Simulation summary

Task: estimate the PBE+D3(BJ) result for In5GaTe2Se4 (P3m1).
Answer: cell parameter a 4.094 Å and c 25.02 Å

Experimentally, SnO (P4/nmm) has an optical gap of 4.2 eV (nanostructure, 1 layer, electron energy-loss onset).
Task: estimate the DFT-LDA result for a sheet of alpha-SnO (P4/nmm) (3 layers).
Answer: theoretical E_gap 0.29 eV

When undoped MgSiO3 (enstatite, Pbca) is measured, the band gap is 8.8 eV (300 K, normal-incidence specular reflectance).
Task: estimate the HSE06@PBE result for Zn substituting for Mg (site 2 of 2) in high-temperature clinoenstatite (MgSiO3) (C2/c) (1 in 8).
Answer: theoretical largest eigenvalue gap in the neighborhood of the Fermi level 6.422 eV and theoretical energy gap between occupied and unoccupied states 6.422 eV

Q: What does DFT-LDA give for ω-zirconium?
A: The near-Fermi-level density of states (DOS, window half-width ≈ 0.2 eV) is 1.007 states/eV per atom and the avg. Fermi velocity vF is 3.168 10⁵ m/s.

In the lab, CuI (F-43m) shows a volume of 29.08 Å³/atom (diffraction).
Task: estimate the GGA-PBEsol result for marshite (copper iodide).
Answer: volume 26.2 Å^3/atom

Q: What does r²SCAN give for the V_Ca[0] defect in CaGa2Sb2 (R-3m) (35-site supercell, all Δμ = 0 relative to the elemental phases)?
A: The formation enthalpy is 2.61 eV.

Task: estimate the GGA-PBEsol result for the Cl_O defect (next to 1 Ge and 2 Sn) in SnGeO4 (Cmmm) (on 1 of 16 sublattice sites).
Answer: cell parameter a 6.782 Å, unit cell dimension b 6.577 Å, c 3.114 Å, average distance from the impurity site to the 3 nearest atoms 2.362 Å and ΔV_atom/V_atom 7.228 %

Q: What does GGA-PBE give for MoGaSi (P3_212)?
A: The volume is 14.5 Å^3/atom.

Task: estimate the GGA-PBEsol result for RbNa3 (Fm-3m) (remark: doubtful: the cell and its end members may not have kept one structure).
Answer: mixing energy relative to Rb and Na in the Im-3m structure 42.11 meV per atom

Q: What does GGA-PBEsol give for Ru substituting for Ni in L12 NiPt3 (Pm-3m) (1 in 8)?
A: The near-Fermi-level density of states (DOS, window half-width ≈ 0.4 eV) is 1.444 states/eV per atom, the spin polarisation of the electronic states near the Fermi level is -22.62 % and the largest on-site spin moment is 0.839 μB.

Q: What does GGA-PBEsol give for the V_O[0] defect (next to 1 Ge) in MgGeFe4O8 (F-43m) (28-atom host supercell)?
A: The near-Fermi-level density of states (DOS, window half-width ≈ 0.4 eV) is 0.507 states/eV per atom, the spin polarisation of the electronic states near the Fermi level is -51.93 %, the M_tot per cell is 35.95 μB and the largest on-site spin moment is 3.617 μB.

Q: What does GGA-PBEsol give for a neutral Cu interstitial in PbSi3C4 (Pmm2) (32-atom cell, from the pure elements)?
A: The formation enthalpy is 4.21 eV.

Q: What does r²SCAN give for a neutral H interstitial in In3GaAl2As6 (P3m1) (36-atom cell)?
A: The maximum displacement of a host atom from its unrelaxed position is 0.569 Å.

Q: What does vdW-DF-C09 give for the O_i[0] defect in rhodium trifluoride (R-3c) (supercell of 32 atoms, under rhodium-rich conditions) (remark: doubtful: it includes the strain energy of another functional's geometry)?
A: The formation enthalpy is 1.78 eV.

Task: estimate the GGA-PBE result for a (010)-oriented surface of TaVH (Cm) (thickness t = 6.4 Å).
Answer: near-Fermi-level density of states (DOS, window half-width ≈ 0.2 eV) 0.951 states/eV per atom

Q: What does rVV10 give for an atomically thin sheet of TaSnSe4 (P2/m) (N = 2 layers)?
A: The work function is 5.40 eV.

Task: estimate the B3LYP result for Sb substituting for Sn in SnPtS2Se2 (P3m1) (1 in 4) (remark: doubtful).
Answer: M_tot per cell 0.500 μB and largest on-site spin moment 0.072 μB

Q: What does GGA-PBEsol give for the (110) surface of WCu (P4/mmm) (14.9 Å film)?
A: The near-Fermi-level density of states (DOS, window half-width ≈ 0.2 eV) is 0.818 states/eV per atom.

Measurements on ZrO2 (P42/nmc) find a volume of 11.16 Å³/atom (diffraction).
Task: estimate the GGA-PBEsol result for t-zirconium dioxide.
Answer: volume 11.1 Å^3/atom

Q: What does LAK give for the (110) surface of zinc-blende CdTe (F-43m) (9.3 Å film) (remark: doubtful: it includes the strain energy of another functional's geometry)?
A: The γ_surf is 0.29 J m-2.

Q: What does SevenNet-l3i5 (machine-learned potential) give for the Zr_Ti defect in Ta2TiC3 (I4/mmm) (on 1 of 5 sublattice sites)?
A: The substitution energy E_sub is 0.28 eV.

Q: What does HSE give for HfZrTi2O8 (I-4m2)?
A: The theoretical E_gap is 5.03 eV.

Q: What does GGA-PBEsol give for CuAlAsI (I2_12_12_1) (remark: doubtful: it includes the strain energy of another functional's geometry)?
A: The ΔEf is -0.18 eV per atom.

Q: What does GGA-PBEsol give for the Co_Fe[0] defect in VFeCoSi (F-43m) (32-site supercell, all Δμ = 0 relative to the elemental phases) (remark: doubtful: it includes the strain energy of another functional's geometry)?
A: The formation enthalpy is 0.12 eV.

Q: What does DFT-LDA give for TaNbB2 (Amm2) (remark: doubtful: it includes the strain energy of another functional's geometry)?
A: The ΔEf is -0.90 eV per atom.

Q: What does GGA-PBE give for a neutral W-on-Al antisite in TaNb2W4Al (P4/mmm) (32-atom cell, from the pure elements)?
A: The formation enthalpy is -1.04 eV.

Task: estimate the PET-OMat-S+D3(BJ) (machine-learned potential) result for a neutral Sn-on-Se antisite in a sheet of SnSe2 (under +0.5% of biaxial strain in its plane, 36-atom cell, Se-rich).
Answer: formation enthalpy 1.62 eV

Task: estimate the revPBE result for a (100)-oriented surface of Ge3Si2C (Imm2) (thickness t = 9.1 Å).
Answer: E_vac − E_CBM 4.65 eV

Experiment gives bulk ZrSSe (alloy, P-3m1) a band gap of 1.32 eV (optical absorption).
Task: estimate the PBE+D3(BJ) result for an atomically thin sheet of ZrSSe (R3m) (N = 2 layers).
Answer: theoretical E_gap 0.50 eV

Q: What does HSE give for a (010)-oriented surface of Mg5S3Se2 (Cm) (thickness t = 6.1 Å)?
A: The ionisation energy is 6.60 eV.

Q: What does LAK give for the Si_Al defect (site 1 of 2) in ScAlN2 (Cm) (on 1 of 9 sublattice sites) (remark: doubtful: it includes the strain energy of another functional's geometry)?
A: The substitution energy E_sub is 1.44 eV.

Q: What does RPBE give for the Al_In[0] defect in CdAlInTe4 (I-4) (35-site supercell, all Δμ = 0 relative to the elemental phases)?
A: The formation enthalpy is -0.28 eV.